Simulation summary

Formula & Space group & Case & Functional & Remark & Conduction band minimum below the vacuum level [eV] & experiment \\
\hline
BaSrF$_2$I$_2$ & - & ultrathin sheet & GGA-PBE & - & 2.32 & - \\
(110) zinc blende SiGe surface & F$\bar{4}$3m & H-capped slab of thickness 7.9 Å & HSE06@PBE & - & 3.07 & - \\
GaAlInP3 & P3m1 & (11-20) surface, 7.9 Å film & GGA-PBE & - & 4.10 & - \\
tetragonal lead monoxide & - & ultrathin sheet, layer count 1 & LDA & - & 2.16 & - \\
GeSb$_2$Se$_4$ & R3m & ultrathin sheet, layer count 1 & r2SCAN+rVV10 & doubtful & 4.70 & - \\
(100) monoclinic gallia surface & - & thickness t = 12.1 Å & GGA-PBE & - & 5.05 & electron affinity 4 eV (single crystal, (100) face, photoemission spectroscopy) \\
antimony(III) selenide (Sb$_2$Se$_3$) & Pnma & ultrathin sheet, layer count 2 & LDA & - & 4.34 & Sb2Se3 (Pnma): electron affinity 4.15 eV \\
cubic diamond (carbon) & - & (110) surface plane, H-capped slab of thickness 6.3 Å & HSE06@PBE & - & 0.87 & - \\
1T-platinum diselenide & P$\bar{3}$m1 & ultrathin sheet, layer count 2 & LDA & - & 4.89 & - \\
(11$\bar{2}$0) In$_3$Ga$_2$P$_4$As surface & R3m & thickness t = 6.2 Å & GGA-PBE & - & 4.59 & - \\
(11$\bar{2}$0) AlBAs$_2$ surface & R3m & thickness t = 7.4 Å & PBE0@PBE & - & 3.81 & - \\
zinc(II) oxide (ZnO) & - & (10$\bar{1}$0) surface plane, thickness t = 11.2 Å & GGA-PBEsol & - & 4.97 & electron affinity 4.6 eV (single crystal, (10-10) face, sputtered and annealed, extrapolated to time zero after annealing, ARUPS) \\
anhydrite (calcium sulphate) & - & (100) surface plane, thickness t = 10.5 Å & PBE0@PBE & - & 0.89 & - \\
Mg5S3Se2 & R3m & (11-20) surface, 4.1 Å film & HSE06 & - & 2.98 & - \\
(100) Mg$_2$SnSiN$_4$ surface & I$\bar{4}$ & thickness t = 4.7 Å & HSE06@PBE & - & 3.53 & - \\
(100) Sc$_2$AlN$_3$ surface & Cmc2$_1$ & thickness t = 5.3 Å & PW91 & - & 2.08 & - \\
quartz (silicon dioxide) & P3$_2$21 & (0001) surface plane, thickness t = 7.4 Å & GGA-PBEsol & - & 4.92 & SiO2 (amorphous): electron affinity 0.9 eV (298 K) \\
(11$\bar{2}$0) MgHg$_4$S$_5$ surface & R3m & thickness t = 8.4 Å & GGA-PBE & - & 4.72 & - \\
lanthanum yttrium oxide (LaYO$_3$) & P3m1 & (11$\bar{2}$0) surface plane, thickness t = 3.8 Å & HSE06@PBE & - & 1.23 & - \\
(100) In$_3$PAs$_2$ surface & C2 & thickness t = 12.6 Å & LDA & - & 4.45 & - \\
tin(IV) sulfide (SnS$_2$) & - & ultrathin sheet & GGA-PBEsol & - & 5.30 & - \\
zinc-blende AlP & F-43m & (110) surface, 7.7 Å film & GGA-PBE & - & 4.25 & - \\
(010) Ga$_3$AlN$_2$P$_2$ surface & Cm & thickness t = 5.3 Å & HSE06@PBE & - & 4.14 & - \\
(100) AlNO$_4$ surface & P2$_1$ & thickness t = 7.8 Å & LDA & - & 6.15 & - \\
rutile MgF2 & P42/mnm & (100) surface, 11.7 Å film & HSE06@PBE & - & 2.75 & - \\
(110) rock salt lithium chloride surface & Fm$\bar{3}$m & thickness t = 8.9 Å & HSE06@PBE & - & 1.37 & - \\
Al$_3$BN$_4$ & - & ultrathin sheet & HSE06 & - & 2.06 & - \\
MgZnO2 & Pmn21 & (100) surface, 9.9 Å film & LDA & - & 4.10 & - \\
(010) K$_2$AgTaS$_4$ surface & Fddd & thickness t = 13.5 Å & LAK & - & 2.98 & - \\
MgCdZnO3 & P3m1 & (11-20) surface, 7.9 Å film & GGA-PBE & - & 4.24 & - \\
Hf$_2$ZrSeS$_5$ & - & ultrathin sheet & GGA-PBE & - & 5.19 & - \\
Ge$_2$Sb$_4$Se$_3$Te$_5$ & - & ultrathin sheet & LDA & doubtful & 5.28 & - \\